Calculations on rhombohedral Mo3TaCo12 in R-3m with DFT (LDA) (remark: doubtful) yield a lattice constant c of 24.41 Å.

Calculations on As2S2Te in I41md (on the lattice of Sb2S2Te) with DFT (LDA) yield a calculated smallest direct gap of 1.339 eV.

With DFT-PBE, we obtain for orthorhombic ZrTaTi2Si4 in Pmm2 (under 12 GPa pressure) a density of states within about 0.2 eV of the Fermi level of 0.496 states/eV per atom.

Calculations on CaCu5-type ThNi5 ((0001) plane strained biaxially by -0.75%) with DFT-PBEsol yield a calculated band gap of 0.00 eV. In experiments on unstrained ThNi5 (Haucke compound, P6/mmm), the band gap is 0 eV (a metal, no gap).

Calculations on chalcopyrite CuGaSe2 ((001) plane strained biaxially by +0.5%) with DFT-PBE (remark: without LO-TO splitting) yield a highest zone-center phonon of 228 cm⁻¹. Measurements on unstrained CuGaSe2 (chalcopyrite, I-42d) find a highest zone-centre phonon of 273 cm⁻¹ (single crystal, E mode, Raman).

Calculations on orthorhombic Ti4Si3Ge in Cmmm with PET-OMat-S (machine-learned potential) yield a volume of 15.1 Å³ per atom.

With PBEsol+U, we obtain for a sheet of NiO8Cl2 (-0.5% biaxial strain in its plane) a magnetic moment of 0.18 μB per atom.

With DFT-PBE, we obtain for monoclinic VHfSSe3 in Pm a magnetic moment of 0.19 μB per atom.

Calculations on trigonal MnSiSb2 in P3m1 ((0001) plane strained biaxially by +1.5%) with DFT (LDA) yield a magnetic moment of 0.82 μB per atom.

With DFT-PBEsol, we obtain for fluorite-type HgF2 (under 2.5 GPa pressure) a lattice constant a of 5.488 Å, a density of 9.588 g/cm³ and a mean distance to the nearest neighbour of 2.376 Å. Measurements on HgF2 (fluorite type, Fm-3m) at ambient pressure find a = 5.54 Å.

With EAM (force field), we obtain for hexagonal AgAl7 in P-6m2 a lowest optical phonon at the zone centre (negative if imaginary) of 32.60 cm⁻¹.

With PW91, we obtain for orthorhombic VGeSn in Fdd2 (remark: doubtful: it includes the strain energy of another functional's geometry) a formation energy of 0.09 eV per atom.

With DFT-HSE06, we obtain for rhombohedral B2PSb in R3m a calculated smallest direct gap of 2.259 eV.

Calculations on orthorhombic CdZn3Se4 in Pmm2 ((100) plane strained biaxially by +1.2%) with Stillinger-Weber (force field) yield a volume of 24.3 Å³ per atom.

With DFT-PBE, we obtain for monoclinic LiAlAs2O7 in C2 a lattice constant a of 6.680 Å, a lattice constant b of 8.133 Å, a lattice constant c of 4.708 Å, a density of 3.964 g/cm³, a mean distance to the nearest neighbour of 1.751 Å and a β of the conventional cell of 104.3 °. When it is measured, a = 6.583, b = 8.007, c = 4.635 Å (single crystal, 293 K, single-crystal X-ray diffraction, on the paper's own axes). When LiAlAs2O7 (monoclinic) is measured, the density is 4.146 g/cm³ (calculated from lattice parameters, X-ray).

With DFT-PBE, we obtain for tetragonal YInN2 in P4/mmm (remark: without LO-TO splitting) a highest zone-center phonon of 445 cm⁻¹.

Calculations on orthorhombic Sn3C2Ge in C2221 with DFT-PBE yield a density of 6.226 g/cm³, a mean distance to the nearest neighbour of 2.297 Å, a lattice constant a of 5.496 Å, a lattice constant b of 16.10 Å, a lattice constant c of 5.459 Å and a mean distance from the Sn site to its first shell of neighbours of 2.263 Å.

Calculations on hexagonal GaSc5N6 in P-6m2 with DFT (LDA) yield a hole mass (harmonic mean over directions) of 0.307 m_e.

With DFT-PBE, we obtain for trigonal As2O3 in P-3m1 a volume of 11.9 Å³ per atom. When As2O3 (P21/c) is measured, the volume is 16.56 Å³/atom (diffraction).

With SevenNet-0+D3(BJ) (machine-learned potential), we obtain for In4Sb3Bi in P-4m2 a formation energy of 0.00 eV per atom.

Calculations on tetragonal Hf2VCo in P4/mmm with DFT-PBEsol yield a density of states within about 0.2 eV of the Fermi level of 1.121 states/eV per atom and a mean Fermi velocity of 2.968 10⁵ m/s.

Calculations on bcc Ta with DFT-r2SCAN yield a volume of 18.1 Å³ per atom. When it is measured, the volume is 18.01 Å³/atom (diffraction).

With PBE+D3(BJ), we obtain for trigonal InGa3TeSe3 in P3m1 ((0001) plane strained biaxially by +1%) an energy relative to the unstrained cell of 1.360 meV/atom and a mean in-plane stress, positive in tension of 0.860 GPa.

With PBE0, we obtain for monoclinic YLuCl6 in C2 a calculated smallest direct gap of 6.909 eV.

With DFT-r2SCAN, we obtain for monoclinic PtPdNi2Ge4 in Pm (ε_biax = +2% in the (001) plane, all other strains zero) an energy relative to the unstrained cell of 11.64 meV/atom and a mean in-plane stress, positive in tension of 6.075 GPa.

With PBE+D3(BJ), we obtain for trigonal TiMoS2Se2 in P3m1 a volume of 19.0 Å³ per atom.

Calculations on β-Zr2N2S (uniaxial [1-100] strain of +3%) with DFT (LDA) yield a lowest optical phonon at the zone centre (negative if imaginary) of 70.53 cm⁻¹, a mean electronic relative permittivity of 9.806 and a long-wavelength refractive index (mean over directions) of 3.131.

Calculations on tetragonal MnFe6Co in I4/mmm with DFT-PBEsol yield a magnetic moment of 2.13 μB per atom.

Calculations on wurtzite GaN in P63mc (+1% uniaxial strain along [11-20]) with PET-OMat-S (machine-learned potential) yield an energy relative to the unstrained cell of 1.151 meV/atom and a uniaxial stress, positive in tension of 3.031 GPa.

With vdW-DF-cx, we obtain for a freestanding sheet of VSnS4 (at the lattice parameters of VSnSe4) a work function of 6.03 eV.

Calculations on orthorhombic Li4MoFe3P4 in Amm2 ((100) plane strained biaxially by -1%) with DFT-PBE yield a lattice constant a of 3.705 Å, a lattice constant b of 7.424 Å, a lattice constant c of 12.15 Å, a density of 4.124 g/cm³, a mean distance to the nearest neighbour of 2.367 Å and a shortest distance from P to its first shell of neighbours of 2.227 Å.

Calculations on cubic MoGe in P213 with DFT-PBEsol yield a volume of 15.1 Å³ per atom.